Measurements on CdTe (F-43m) find a volume of 34.01 Å³/atom (diffraction).
Q: What does r²SCAN+rVV10 give for rock-salt CdTe [Fm$\bar{3}$m]?
A: The volume is 28 Å³/atom.

Q: What does HSE06+D3 give for BF$_{4}$H$_{3}$Zn$_{2}$ [Cm]?
A: The volume is 12 Å³/atom.

Task: estimate the r²SCAN+rVV10 result for BaSb$_{2}$Zn [P2$_{1}$/m].
Answer: volume 30 Å³/atom

Task: estimate the r²SCAN+rVV10 result for AsLaPtSr [R3m].
Answer: volume 29 Å³/atom

Q: What does DFT-PBEsol give for BaCa$_{2}$NP [Cc]?
A: The volume is 24 Å³/atom.

Task: estimate the DFT-r2SCAN result for AgIn$_{2}$Pd$_{3}$Ti$_{2}$ [Pn$\bar{3}$m].
Answer: volume 17 Å³/atom

Q: What does DFT-r2SCAN give for IrO$_{6}$Pt$_{2}$ [C2/m]?
A: The volume is 11 Å³/atom.

Task: estimate the DFT-PBEsol result for NaLiMoO4 [Imma].
Answer: volume 12 Å³/atom

Task: estimate the r²SCAN+rVV10 result for Bi$_{2}$Li$_{2}$Pb [I4mm].
Answer: volume 25 Å³/atom

Task: estimate the DFT-r2SCAN result for Li2SiB2O6 [Fdd2].
Answer: volume 9 Å³/atom

Q: What does r²SCAN+rVV10 give for LaTh$_{3}$ [Pm$\bar{3}$m]?
A: The volume is 32 Å³/atom.

Task: estimate the DFT-PBEsol result for Cl$_{3}$KSn [R3c].
Answer: volume 32 Å³/atom

Task: estimate the DFT-r2SCAN result for Pd$_{5}$SeZn [P4/mmm].
Answer: volume 16 Å³/atom

Experimentally, SrZn2 (Imma) has a volume of 24.28 Å³/atom (diffraction).
Q: What does DFT-PBEsol give for SrZn$_{2}$ [Imma]?
A: The volume is 23 Å³/atom.

Q: What does DFT-r2SCAN give for InKO$_{8}$Se$_{2}$ [R$\bar{3}$]?
A: The volume is 15 Å³/atom.

Q: What does DFT-r2SCAN give for Al$_{2}$O$_{8}$PV [P$\bar{4}$]?
A: The volume is 17 Å³/atom.

Q: What does DFT-r2SCAN give for CaCuFTe [P4/nmm]?
A: The volume is 19 Å³/atom.

Q: What does DFT-r2SCAN give for Ni$_{2}$RbSe$_{3}$ [R$\bar{3}$m]?
A: The volume is 24 Å³/atom.

As measured, CuO2Sc (P63/mmc) has a volume of 12.78 Å³/atom (11 K, diffraction).
Q: What does DFT-r2SCAN give for 2H-CuO$_{2}$Sc [P6$_{3}$/mmc]?
A: The volume is 13 Å³/atom.

Task: estimate the DFT-r2SCAN result for AlLaNi$_{4}$ [P$\bar{6}$m2].
Answer: volume 15 Å³/atom

Q: What does DFT-r2SCAN give for Cs2NaLuCl6 double perovskite [Fm-3m]?
A: The volume is 30 Å³/atom.

Q: What does r²SCAN+rVV10 give for Ag$_{3}$BH$_{4}$K$_{2}$ [R3]?
A: The volume is 19 Å³/atom.

Task: estimate the DFT-r2SCAN result for orthorhombic BaO$_{3}$Si.
Answer: volume 16 Å³/atom

Q: What does r²SCAN+rVV10 give for Ac$_{2}$InLa [P4/mmm]?
A: The volume is 36 Å³/atom.